Calculations on cubic Mg4ON2 [#227] with r²SCAN+rVV10 yield a bulk modulus of 117 GPa.
Calculations on a neutral Te vacancy in CsLu2CuTeSe3 [Cmcm] (Te-rich) with r²SCAN+rVV10 yield a defect formation energy of 4.64 eV.
Calculations on orthorhombic Th2Ir2In [#65] with r2SCAN meta-GGA yield a bulk modulus of 113 GPa.
Calculations on orthorhombic dicalcium stannate (Ca2SnO4) [#55] with r2SCAN meta-GGA yield a bulk modulus of 132 GPa. When it is measured, the bulk modulus is 125 GPa (orthorhombic Pb2PtO4-type, 300 K, high-pressure synchrotron powder XRD).
With r²SCAN+rVV10, we obtain for a tetragonal BaPdGa6(111) slab [#123] a surface energy of 1.09 J/m².
Calculations on cubic NbCoCuIn [#216] with HSE06 hybrid DFT yield a calculated band gap of 0.00 eV.
Calculations on CsLiCa2Re2O10 [Cmcm] with r2SCAN meta-GGA yield a net moment of 0.00 μB per atom.
Calculations on triclinic Sc2HfGe4Se9 [#2] with r²SCAN+rVV10 yield a net moment of 0.00 μB per atom.
With r2SCAN meta-GGA, we obtain for orthorhombic Cr4GaB4 [#71] a density of 6.62 g/cm³, an energy above competing phases of 48 meV/atom, a cohesive energy of 4.95 eV/atom and a states at Fermi level of 0.37 per eV per atom.
With r2SCAN meta-GGA, we obtain for an orthorhombic Mg6GeO8(120) slab [#63] a surface energy of 1.02 J/m².
Calculations on Ac2CoHfO6 [P21/c] with r²SCAN+U yield an energy of formation of -3.35 eV per atom.
Calculations on Cu2ReBr6 [P21/c] with r²SCAN+rVV10 yield a net moment of 0.00 μB per atom.
With r²SCAN+rVV10, we obtain for MgHg2Se3 [Imm2] an energy of formation of -0.62 eV per atom.
Calculations on tetragonal NaSr2O(PO4) [#140] with HSE06 hybrid DFT yield a calculated band gap of 4.75 eV.
With r2SCAN meta-GGA, we obtain for tetragonal Pd5GeTe2 [#139] an energy of formation of -0.37 eV per atom.
With HSE06 hybrid DFT, we obtain for triclinic BaBi6O4(PO4)4 [#2] (remark: without LO-TO splitting) a top optical phonon of 1069 cm⁻¹.
Calculations on a tetragonal YFe4P2(211) slab [#136] with r2SCAN meta-GGA yield a surface energy of 1.61 J/m².
Calculations on orthorhombic titanium(IV) oxide (TiO2) [#63] with HSE06 hybrid DFT yield a calculated band gap of 3.89 eV. As measured, TiO2 (anatase, I41/amd) has a band gap of 3.2 eV (bulk value).
Calculations on tetragonal Li4HgCdSn2S8 [#81] with r²SCAN+rVV10 yield a net moment of 0.00 μB per atom.
Calculations on Mn5O8 [P4332] with r²SCAN+U yield a shear modulus of 42 GPa and a Young's modulus of 116 GPa.
With HSE06+D3, we obtain for tetragonal Cs4Li3MgSbTe3 [#129] a calculated band gap of 1.43 eV.
Calculations on hexagonal NiPt3 [#194] with r2SCAN meta-GGA (remark: the magnetic order is undecided) yield a net moment of 0.45 μB per atom.
Calculations on tetragonal ZrPt5Si [#123] with r2SCAN meta-GGA yield a bulk modulus of 236 GPa.
With r2SCAN meta-GGA, we obtain for tetragonal Ba4Sn3O10 [#139] a volume of 15.1 Å³ per atom.